compound, symmetry, case, theory, result, lab value
CsHfI3, P63/mmc, -, r²SCAN, unit-cell parameter a 8.744 Å; lattice parameter c 6.050 Å; density 5.737 g/cc; ⟨dNN⟩ 3.160 Å, -
ZrPdAuIn, F-43m, -, r²SCAN, unit-cell parameter a 6.678 Å; density 11.36 g/cc; ⟨dNN⟩ 2.891 Å; shortest Zr–X distance (X in the first shell) 2.891 Å; longest Zr–X distance (X = first-shell neighbor) 2.891 Å, -
BiInCs2I6, Fm-3m, -3% biaxial strain in the (111) plane, HSE06, unit-cell parameter a 12.66 Å; density 4.447 g/cc; ⟨dNN⟩ 3.301 Å; shortest Bi–X distance (X in the first shell) 3.067 Å; longest Bi–X distance (X = first-shell neighbor) 3.067 Å; relative change in the (111) interplanar spacing 6.044 %, -
CS14, R-3m, at 1.5 GPa, HSE06+D3, unit-cell parameter a 10.54 Å; lattice parameter c 11.21 Å; density 2.128 g/cc; ⟨dNN⟩ 1.934 Å; shortest C–X distance (X in the first shell) 1.541 Å; longest C–X distance (X = first-shell neighbor) 1.541 Å, "CS14 (R-3m) at ambient pressure: a = 10.668, c = 11.551 Å (diffraction)"
Cd7S5Se2, C2/m, -, PBEsol, unit-cell parameter a 16.85 Å; b 3.860 Å; lattice parameter c 9.480 Å; density 6.421 g/cc; ⟨dNN⟩ 2.681 Å; interaxial angle β in the conventional cell 112.0 deg, -
PtPd6, C2/m, -, r²SCAN, unit-cell parameter a 8.740 Å; b 3.918 Å; lattice parameter c 6.177 Å; density 13.22 g/cc; ⟨dNN⟩ 2.756 Å; interaxial angle β in the conventional cell 98.20 deg, -
spinel CdIn2O4, Fd-3m, at 4 GPa, HSE06, unit-cell parameter a 9.132 Å; density 7.082 g/cc; ⟨dNN⟩ 2.172 Å; shortest O–X distance (X in the first shell) 2.170 Å; longest O–X distance (X = first-shell neighbor) 2.184 Å; volumetric change -2.518 %, "CdIn2O4 (Fd-3m) at ambient pressure: a = 9.166 Å (diffraction); CdIn2O4 (spinel, Fd-3m) at ambient pressure: density = 6.92 g/cm³ (powder)"
Sc2S3, Fddd, +2.4% biaxial strain in the (001) plane, HSE06, unit-cell parameter a 7.595 Å; b 10.66 Å; lattice parameter c 21.84 Å; density 2.795 g/cc; ⟨dNN⟩ 2.561 Å; shortest Sc–X distance (X in the first shell) 2.555 Å, unstrained Sc2S3 (Fddd): density = 2.91 g/cm³